Calculated properties

With DFT-r2SCAN, we obtain for Zn<sub>2</sub>SeS in I-42d, #122 an electronic permittivity by r2SCAN of 5.91. Calculations on CaC<sub>2</sub> in P2, #3 with DFT-r2SCAN yield an electronic permittivity by r2SCAN of 6.29. Calculations on Nb2O3I4 in C2/c with DFT-r2SCAN yield an electronic permittivity by r2SCAN of 6.00. With DFT-r2SCAN, we obtain for monazite-(Nd) (NdPO<sub>4</sub>) an electronic permittivity by r2SCAN of 3.31. Calculations on Cs<sub>8</sub>AuTl<sub>3</sub>In<sub>5</sub>Ga<sub>3</sub> in P6<sub>3</sub>, #173 with DFT-r2SCAN yield an electronic permittivity by r2SCAN of 9.40. Calculations on BiOF in I4<sub>1</sub>md, #109 with DFT-r2SCAN yield an electronic permittivity by r2SCAN of 4.18. In experiments on CdTe (F-43m), the electronic permittivity is 7.1. With DFT-r2SCAN, we obtain for hexagonal CdTe in P6<sub>3</sub>mc, #186 an electronic permittivity by r2SCAN of 7.23. With DFT-r2SCAN, we obtain for NbVO<sub>5</sub> in Pnma, #62 an electronic permittivity by r2SCAN of 4.84. With DFT-r2SCAN, we obtain for stibnite-type BiSbSe<sub>3</sub> an electronic permittivity by r2SCAN of 15.12. With DFT-r2SCAN, we obtain for Mg<sub>2</sub>NbN<sub>3</sub> in R3c, #161 an electronic permittivity by r2SCAN of 8.60. Calculations on ZnAl2S4 in R32 with DFT-r2SCAN yield an electronic permittivity by r2SCAN of 3.83. With DFT-r2SCAN, we obtain for MgSiF<sub>6</sub> in R-3, #148 an electronic permittivity by r2SCAN of 1.89. With DFT-r2SCAN, we obtain for β-Ag<sub>3</sub>VO<sub>4</sub> an electronic permittivity by r2SCAN of 5.05. Calculations on ScAsO<sub>4</sub> in I4<sub>1</sub>md, #109 with DFT-r2SCAN yield an electronic permittivity by r2SCAN of 4.68. Calculations on Mg<sub>2</sub>BN<sub>2</sub>F in R-3m, #166 with DFT-r2SCAN yield an electronic permittivity by r2SCAN of 2.67. With DFT-r2SCAN, we obtain for Ca<sub>2</sub>Bi<sub>2</sub>O<sub>2</sub>Se<sub>3</sub> in C2/m, #12 an electronic permittivity by r2SCAN of 9.41.